Simulation summary

r2SCAN run on tetragonal SnAu₂GeP₄ [I-42m, tetragonal] finished: volume = 21.9 Å³/atom
PBEsol run on orthorhombic PbSn₂HgS₄ (lead tin mercury sulfide) [Cmmm, orthorhombic] finished: volume = 23.3 Å³/atom
r2SCAN run on BaSrCuP2 [Cmc21] finished: volume = 27.2 Å³/atom
rev-vdW-DF2 run on orthorhombic ZnSnS (zinc tin sulfide) [Cmcm, orthorhombic], at 1 GPa finished: volume = 21.7 Å³/atom
GFN1-xTB (tight binding) run on hexagonal Co₃Si (cobalt silicide) [P6₃/mmc, hexagonal], +3% uniaxial strain along [0001] finished: volume = 10.7 Å³/atom
r2SCAN run on tetragonal Ir-Al compound IrAl₈ [I4/mmm, tetragonal] finished: volume = 15.2 Å³/atom
PET-OMAD-S+D3(BJ) (machine-learned potential) run on triclinic C₁₀H₁₀Cl₂HgN₆O₂ [P-1, triclinic], at 3 GPa finished: volume = 9.2 Å³/atom [experiment: C10H10Cl2HgN6O2 (P-1) at ambient pressure: volume 11.54 Å³/atom (298 K, diffraction)]
HSEsol run on trigonal MoCr₃Al₂C₂ (molybdenum chromium aluminum carbide) [P3m1, trigonal], -0.5% biaxial strain in the (10-10) plane finished: volume = 11.0 Å³/atom